Simulation summary

ordered FeTe0.5Se1.5 in Pm by HSEsol → computed band gap 1.22 eV
2H-SnS2 in P-3m1, 2D slab, 1 layer by PBE+D3(BJ) → computed band gap 1.57 eV; vs experiment: SnS2 (P-3m1): band gap = 2.27 eV (monolayer)
cotunnite-type PbF2(010) surface, 3.9 Å film by PBE0@PBE → computed band gap 6.59 eV; vs experiment: bulk PbF2 (cubic, Fm-3m): band gap = 5.0 eV
YVAl6 in I4mm, (100) surface, 4.0 Å film by LDA → computed band gap 0.00 eV
ordered AgGaS1.5Te0.25Se0.25 in P1 by mBJ → computed band gap 1.78 eV
BiSb3SeTe5 in Cm, 2D slab, 2 layers by PBE+D3(BJ) → computed band gap 0.35 eV
ordered Hg0.5Zn0.5Se0.5Te0.5 in P3m1 by PBE0 → computed band gap 0.96 eV
Ga2AlAs3(11-20) surface in P3m1, 4.1 Å film by PBE+D4 → computed band gap 1.77 eV
Nb2VN3(100) surface in Pmn2_1, 4.4 Å film by RPBE → computed band gap 0.00 eV
Li9Bi2Sb in Immm by r2SCAN → computed band gap 0.85 eV
Co4Ni2PtCu5 in Pmm2 by r2SCAN → computed band gap 0.00 eV
BiInSb2Te6 in Cm by PBE+D3 → computed band gap 0.00 eV
PtPdGe2(010) surface in Pmc2_1, 6.2 Å film by r2SCAN → computed band gap 0.00 eV
monoclinic Cu2GeS3(010) surface, 16.7 Å film by HSE06 → computed band gap 1.41 eV; vs experiment: bulk Cu2GeS3 (Cc): band gap = 1.59 eV (exciton photoluminescence)
GaAlPSb, (11-20) film, about 8 Å thick (on the ordered crystal's own axes), with N for the outermost Sb by HSE06@PBE → computed band gap 2.00 eV
Ga2SeS in P63mc by HSE06@PBE → computed band gap 2.05 eV
HfSi2N4 in Pm by HSE06@PBE → computed band gap 3.60 eV
Ta8Co3Ni in P422 by PBE → computed band gap 0.00 eV
Ga2TeSe in R3m, sheet, 2 layers by PBE+D3(BJ) → computed band gap 0.94 eV; vs experiment: GaTe0.5Se0.5 (alloy, monoclinic, C2/m): band gap = 1.8 eV (nanostructure, photoluminescence)
corundum-type In2O3 in R-3c, (0001) surface, 7.4 Å film by HSE06@PBE → computed band gap 2.96 eV; vs experiment: bulk In2O3 (corundum (α), R-3c): optical gap = 3.7 eV
L10 NiFe in P4/mmm by WC → computed band gap 0.00 eV
ordered W0.5Mo0.5Te2, 2D slab by PBE → computed band gap 0.00 eV
ScGaTa2O8 in Cm by PBE → computed band gap 3.52 eV
1T-SnSSe, 2D slab, 2 layers by r2SCAN+rVV10 → computed band gap 1.11 eV; vs experiment: SnSSe (alloy, P-3m1): band gap = 1.59 eV (nanostructure, diffuse reflectance)
SnPtSe4 in C2/m, 2D slab, 2 layers by HSEsol → computed band gap 1.23 eV
Sc3Y2N5(110) surface in I4/mmm, 7.1 Å film by PBE → computed band gap 0.24 eV
Au2AgSn in P-6m2, (11-20) surface, 6.3 Å film by rev-vdW-DF2 → computed band gap 0.00 eV
FePTe3 in C2/m by rVV10 → computed band gap 0.00 eV
Ge2BiSbTe5 in Cm by PBE0 (remark: doubtful) → computed band gap 1.23 eV
BaSrHfTiO6 in I-4 by PBE → computed band gap 2.44 eV
Cd2ZnTe3 in P3m1, (11-20) surface, 6.9 Å film by HSE06@PBE → computed band gap 2.21 eV
PbS, 2D slab by HSE06 → computed band gap 2.81 eV